DFT results

monoclinic tungsten platinum silicide WPt3Si4 in Pm by DFT-PBE => formation energy from the elements -0.50 eV/atom
orthorhombic gallium aluminum arsenide Ga2AlAs3 in C222 by GFN1-xTB (tight binding) => polycrystalline longitudinal sound velocity 4.565 km s⁻¹, vt (polycrystal) 2.480 km s⁻¹, Debye temperature ΘD from the average sound velocity 288.8 K
rhombohedral ordered Mg0.5Zn0.5O in R3m, +2.4% biaxial strain in the (0001) plane, other dimensions held by DFT-PBEsol => strain energy Es 12.79 meV per atom, average in-plane stress (tensile positive) 6.865 GPa
orthorhombic potassium copper niobium selenide KCu2NbSe4 in Ama2, -2.4% biaxial strain in the (001) plane by DFT-PBE => V/N 26.0 A^3/atom; vs expt.: unstrained KCu2NbSe4 (Ama2): volume = 25.42 Å³/atom (diffraction)
Ge2V2Te5 in P-3m1 by DFT-HSE06 => maximum atom-resolved spin moment 2.097 Bohr magnetons
orthorhombic indium gallium nitride InGa2N3 in C222 by DFT-PBEsol => V/N 12.6 A^3/atom
RhCuAl2 in P2/m by DFT-PBE => density of states N(E) averaged over approximately EF ± 0.2 eV 0.337 states/eV per atom, average vF 6.946 10⁵ m/s, modulus of rigidity (Hill average) 57.13 GPa, modulus of elasticity (Hill average) 151.0 GPa, Poisson's ratio (Voigt–Reuss–Hill average) 0.322, polycrystalline longitudinal sound velocity 5.764 km s⁻¹
trigonal HgZn3S2Te2 in P3m1 by PET-MAD-S 1.6 (machine-learned potential) => bulk modulus 54 GPa
tetragonal scandium zinc thallium carbide ScZnTlC2 in P-4m2, at 20 GPa by PET-OMAD-S (machine-learned potential) => V/N 13.6 A^3/atom
tetragonal PbSi4C5 in I-4 by PET-OMat-S (machine-learned potential) => modulus of rigidity (Hill average) 143.6 GPa, modulus of elasticity (Hill average) 339.8 GPa, elastic modulus C11 338.9 GPa, elastic modulus C12 84.98 GPa, elastic modulus C13 111.3 GPa, elastic modulus C33 314.2 GPa
MnNi2Si in Fm-3m by DFT-PBEsol => density of states N(E) averaged over approximately EF ± 0.2 eV 0.686 states/eV per atom, average vF 3.872 10⁵ m/s, spin polarisation in the vicinity of the Fermi level -30.22 %, maximum atom-resolved spin moment 3.200 Bohr magnetons
monoclinic strontium yttrium vanadium oxide Sr6Y2V4O15 in C2 by PBE+U => formation energy from the elements -3.03 eV/atom